At the rSCAN level, WMn2In [P4/mmm] shows a density of states within about 0.2 eV of the Fermi level of 0.601 states/eV per atom, a mean Fermi velocity of 3.192 10⁵ m/s, a spin polarisation near the Fermi level of 30.10 % and a largest spin moment on one atom of 3.372 μB.
According to PET-MAD-S 1.6 (machine-learned potential), Cd4ZnSeTe4 [Cm, No. 8] has a shear modulus (Hill average) of 15.12 GPa, a Young's modulus (Hill average) of 40.39 GPa, a Poisson's ratio (Hill average) of 0.336, a longitudinal speed of sound in a polycrystal of 3.285 km/s, a transverse speed of sound in a polycrystal of 1.635 km/s and an elastic Debye temperature of 171.3 K.
According to rev-vdW-DF2, Ac2SiBr2 [P-3m1, No. 164] has a bulk modulus of 25 GPa.
According to DFT-r2SCAN, La2Pt3Hg3 [Amm2, No. 38] (-2.4% biaxial strain in the (001) plane) has a longest distance from Pt to its first shell of neighbours of 3.228 Å and a strain normal to the (001) plane of 3.919 %.
According to DFT-PBEsol, NbMn4Co [F-43m] has a volume of 11.6 Å³/atom.
At the PET-OMat-S (machine-learned potential) level, ordered PbGe0.25Si1.75 [P3m1, No. 156] shows an elastic constant C44 of 3.25 GPa and a Poisson's ratio (Hill average) of 0.400.
According to DFT-r2SCAN, PbZrSe3 [Pnma, No. 62] has a hole mass (harmonic mean over directions) of 0.784 m_e.
At the RPA@PBEsol level, Co2AlCu [P4mm, No. 99] (remark: doubtful: it includes the strain energy of another functional's geometry) shows a formation energy of -0.10 eV/atom.
Measurements on NiTa2O6 (P42/mnm) find an ordered moment of 1.93 μB (for Ni, at 2 K, by neutron diffraction, on a powder). According to mBJ, trirutile nickel tantalate has a largest spin moment on one atom of 1.807 μB.
According to DFT-HSE06, MnFe4Pt3Pd4 [Pmmm, No. 47] (+4.5% shear strain between [100] and [010]) (remark: not the ground state) has a net magnetic moment of 1.70 μB/atom.
According to DFT-r2SCAN, ordered Hf0.5Zr0.5In3 [I4mm, No. 107] has a density of states within about 0.4 eV of the Fermi level of 0.289 states/eV per atom and an energy relative to the P4/nmm order of -0.272 meV/atom.
According to DFT-HSE06, Ca2Au4GaGe3 [P-4m2, No. 115] (remark: doubtful: the average over energy may be far from the value at the Fermi level itself, and can even change the other way) has a density of states within about 0.2 eV of the Fermi level of 0.311 states/eV per atom.
At the DFT-PBEsol level, KIrO2 [P-3m1, No. 164] (remark: doubtful) shows a mean electron effective mass of 0.92 m_e.
According to DFT-r2SCAN, OsNi12Ga3 [P4/mmm, No. 123] has a density of 10.29 g/cm³, a mean distance to the nearest neighbour of 2.487 Å, a lattice constant a of 3.547 Å, a lattice constant c of 14.16 Å and a mean distance from the Os site to its 12 nearest neighbours of 2.502 Å.
According to vdW-DF3-opt1, Rb2Li2SeTe [P4mm] has a volume of 28.4 Å³/atom.
According to r2SCAN+D3(BJ), carbon dioxide [Pbcn, No. 60] has a computed band gap of 7.25 eV.
At the PET-MAD-S 1.6 (machine-learned potential) level, LiAg3Cd2Ge2S4Se4 [C2] shows a volume of 24.2 Å³/atom.
At the vdW-DF-cx level, SrZn2O3 [Immm, No. 71] shows a shear modulus (Hill average) of 60.34 GPa, a Young's modulus (Hill average) of 156.2 GPa, a Poisson's ratio (Hill average) of 0.295, a longitudinal speed of sound in a polycrystal of 5.901 km/s and a transverse speed of sound in a polycrystal of 3.184 km/s.
At the vdW-DF2 level, MnPtCuAl [F-43m, No. 216] (spins up-up-down-down) shows a computed band gap of 0.00 eV.
According to r2SCAN+SOC, CaYLi2Ga2 [P-3m1, No. 164] has a density of states within about 0.2 eV of the Fermi level of 0.613 states/eV per atom.
According to DFT-HSE06, Ta6PdPt [Pm-3, No. 200] (+1.6% uniaxial strain along [111]) has a density of states within about 0.2 eV of the Fermi level of 0.696 states/eV per atom.
According to r2SCAN+D3(BJ), C10H20N6NiO8S2 [P-1, No. 2] (at 0.5 GPa) has a computed band gap of 1.84 eV.
According to rev-vdW-DF2, W2VSnTe8 [P3m1, No. 156] has a formation energy of 0.02 eV/atom.
According to rMGGAC, Ca2BO3F [R-3c, No. 167] has a computed smallest direct gap of 4.387 eV.
According to rMGGAC, Cs3KAg2As2 [Pm] has a mean electron effective mass of 0.48 m_e.
According to r2SCAN-L, B2PAs [R3m, No. 160] has a mean electron effective mass of 0.31 m_e.
At the DFT (LDA) level, Co2CuIn [P4/mmm, No. 123] (remark: doubtful) shows a mean Fermi velocity of 1.891 10⁵ m/s.
At the DFT-HSE06 level, Zn4C [Pm-3m, No. 221] shows a density of states within about 0.2 eV of the Fermi level of 0.302 states/eV per atom.
According to DFT-PBEsol, IrRhNi4Al6 [I4mm] has a formation energy of -0.76 eV/atom.
At the PET-OMat-S (machine-learned potential) level, VCo4Ga3 [P4/mmm, No. 123] shows a volume of 12.0 Å³/atom.
According to DFT-r2SCAN, Mg2Hg2S3Se [R-3m, No. 166] has a density of states within about 0.2 eV of the Fermi level of 0.150 states/eV per atom.
At the DFT-PBEsol level, BaCaMn4P4 [Pm, No. 6] (remark: doubtful) shows a formation energy of -0.64 eV/atom.